- Cd2AsCl in P3m1, (0001) plane strained biaxially by +2%: DFT-PBE εzz (z normal to the (0001) plane) -1.968 %
- Zn2CaP2 in P-3m1: DFT-PBEsol lowest zone-centre optic mode frequency (negative when imaginary) 92.61 1/cm
- Au7Pd in Cmmm, under uniaxial strain of -2% in the [100] direction: WC average DOS within approximately ±0.2 eV of the Fermi level 0.317 states/eV per atom, axial stress under uniaxial loading (tensile positive) -1.044 GPa
- PtHgF6 in R-3m: DFT-PBE conduction-band effective mass 1.29 m_0
- wurtzite AlP, (11-20) plane strained biaxially by -2.4%: DFT-r2SCAN lowest zone-centre optic mode frequency (negative when imaginary) 103.7 1/cm
- ordered Hf0.25Ti0.75Si2 in Amm2: DFT (LDA) average DOS within approximately ±0.4 eV of the Fermi level 0.280 states/eV per atom
- FeRu in Cm, +1% (001) biaxial strain, out-of-plane dimension fixed: PBE+rVV10L (remark: doubtful) computed bandgap energy 0.0 eV
- TiVO4 in P2: DFT-PBE magnetic moment per atom 0.2 μ_B/atom
- Nb2CN in Pmm2, +2% (100) biaxial strain, out-of-plane dimension fixed: SevenNet-l3i5 (machine-learned potential) strain-induced change in total energy 18.32 meV atom⁻¹, average of the two in-plane principal stresses (tension taken as positive) 12.34 GPa
- ordered Mg0.75Zn0.25O in C2/m, (001) plane strained biaxially by +1.5%: PET-OMat-S (machine-learned potential) mean atomic volume 10 A^3/atom
- ordered W0.5Mo0.5S1.5Te0.5 in P3m1: DFT (LDA) (remark: doubtful: it includes the strain energy of another functional's geometry) ΔHf -0.8 eV per atom
- PdCoFe2B4 in Pm: PET-OMat-S (machine-learned potential) ΔHf -0.2 eV per atom
- CaCdAsI in Pmm2, at 1 GPa: PBE+D3(BJ) (remark: doubtful) harmonic average of the effective mass of holes over crystal directions 2.045 m_0
- MoTaSb2Cl2 in P-6m2: PBE+D3(BJ) density 7.912 g/cc, mean nearest-neighbor separation 2.670 Å, lattice parameter along the a axis 3.175 Å, unit-cell parameter c 14.21 Å, average Sb-site bond length (3 nearest neighbors) 2.789 Å
- MnNa2N2 in P-3m1: DFT-PBEsol lowest zone-centre optic mode frequency (negative when imaginary) -45.63 1/cm
- Ag in Fm-3m, +1% uniaxial strain along [001]: DFT-PBEsol mean atomic volume 17 A^3/atom; vs lab value: unstrained Ag (Fm-3m): volume 16.87 Å³/atom (diffraction)